Calculated properties

At the evGW0@r2SCAN level, ordered AuBr0.5I0.5 [No. 113] (uniaxial ε_[110] = +1%, ε⊥ = 0) shows a theoretical minimum direct energy gap of 2.809 eV. According to evGW@r2SCAN, AlGa2P3 [No. 21] has a theoretical minimum direct energy gap of 2.283 eV. According to DFT-r2SCAN, Al4In2AsSb5 [No. 156] has a theoretical minimum direct energy gap of 0.193 eV. According to DD-RSH-CAM+SOC, AlTl2AgF6 [No. 225] has a theoretical minimum direct energy gap of 6.776 eV. At the DFT-HSE06 level, NbScO4 [No. 12] (+1.6% isotropic strain within the (001) plane) shows a theoretical minimum direct energy gap of 5.347 eV, an E_strain of 7.639 meV atom⁻¹ and a mean in-plane stress (negative in compression) of 5.438 GPa. Experimentally, unstrained NbScO4 (monoclinic wolframite-type, P2/c) has a band gap of 4.8 eV (powder, UV-vis diffuse reflectance). At the DFT-HSE06 level, ZnPbS2 [No. 31] (external pressure of 1 GPa) shows a theoretical minimum direct energy gap of 1.686 eV. According to DFT-HSE06, ordered Zn0.2Hg0.8S0.2Se0.8 [No. 44] (lattice parameters set to ZnCd4SSe4 values) has a theoretical minimum direct energy gap of 0.274 eV. According to DFT-HSE06, AlB7N8 [No. 156] has a theoretical minimum direct energy gap of 6.212 eV. According to evGW0@r2SCAN, ordered Mg0.25Zn0.75S0.5Se0.5 [No. 160] (-0.5% uniaxial strain parallel to [0001]) has a theoretical minimum direct energy gap of 3.124 eV. At the DFT-PBEsol level, MgCaLi2Br4Cl2 [No. 1] (-2% uniaxial strain parallel to [010]) shows a theoretical minimum direct energy gap of 4.649 eV. At the DFT-r2SCAN level, ZnSr2O2Cl2 [No. 139] shows a theoretical minimum direct energy gap of 4.101 eV. According to DFT-HSE06, ordered Mg0.5Zn0.5S0.5Se0.5 [No. 160] has a theoretical minimum direct energy gap of 3.047 eV. At the DFT-HSE06 level, Mg3Be2Se5 [No. 160] shows a theoretical minimum direct energy gap of 3.656 eV. According to SOGGA, ordered Cd0.5Zn0.5Se0.5Te0.5 [No. 25] (+2% isotropic strain within the (001) plane) has a theoretical minimum direct energy gap of 0.583 eV. At the revPBE0 level, CdSn3SSe3 [No. 160] shows a theoretical minimum direct energy gap of 0.998 eV. At the DFT-HSE06 level, antiperovskite Mg3NSb shows a theoretical minimum direct energy gap of 1.562 eV. Experimentally, Mg3NSb (Pm-3m) has a smallest direct gap of 1.3 eV (film, 295 K, optical absorption onset). According to DFT-r2SCAN, Mg2PI [R3m] has a theoretical minimum direct energy gap of 2.446 eV. According to DFT-HSE06, InAl3P3Sb [P3m1] (on the lattice of InGa3P3Sb) has a theoretical minimum direct energy gap of 1.059 eV. At the DFT-HSE06 level, In2H2O2SeS [No. 6] shows a theoretical minimum direct energy gap of 1.961 eV. At the HSE03 level, GaCdSbS [No. 160] shows a theoretical minimum direct energy gap of 0.705 eV. According to DD-PBE0, Al3As2Sb [No. 119] (+2.25% isotropic strain within the (110) plane) has a theoretical minimum direct energy gap of 1.437 eV. At the B3LYP level, SrLi6F8 [R-3] shows a theoretical minimum direct energy gap of 10.09 eV. At the HISS level, NaLiSc2Te4 [I-4] shows a theoretical minimum direct energy gap of 3.258 eV. At the DFT-HSE06 level, rhombohedral BaTiO3 [R3m] (at 4 GPa) shows a theoretical minimum direct energy gap of 3.741 eV. Measurements on BaTiO3 (tetragonal, P4mm) at ambient pressure find a smallest direct gap of 3.05 eV (single crystal, 298 K, from k^2 extrapolation, optical absorption edge). According to evGW0@r2SCAN, GaLi5O4 [No. 10] (lattice parameters set to Li5InO4 values) has a theoretical minimum direct energy gap of 5.775 eV. At the DFT-HSE06 level, Ga4NP2As [No. 121] (strained +3.6% in shear between [110] and [001]) shows a theoretical minimum direct energy gap of 1.418 eV, an E_strain of 6.014 meV atom⁻¹ and a tangential stress of 2.941 GPa. At the optB88-vdW level, ZrHfGe2O8 [Immm] (at 5 GPa) shows a theoretical minimum direct energy gap of 1.537 eV. According to LAK, Ge2BiGaTe5 [No. 8] has a theoretical minimum direct energy gap of 0.706 eV. At the DFT-HSE06 level, K2ThCu2S4 [C2/m] (+1.5% biaxial strain in the (100) plane, other dimensions held) shows a theoretical minimum direct energy gap of 2.087 eV. Measurements on unstrained K2ThCu2S4 (C2/m) find a band gap of 2.17 eV (optical measurement). According to DD-RSH-CAM, RaAg2SiS4 [No. 121] has a theoretical minimum direct energy gap of 3.347 eV. According to DFT-r2SCAN, Zn2GeO4 [No. 74] has a theoretical minimum direct energy gap of 1.868 eV. In the lab, Zn2GeO4 (R-3) shows a band gap of 4.4 eV (powder, diffuse reflectance). At the DFT-HSE06 level, Bi3AgO6 [No. 10] shows a theoretical minimum direct energy gap of 1.694 eV.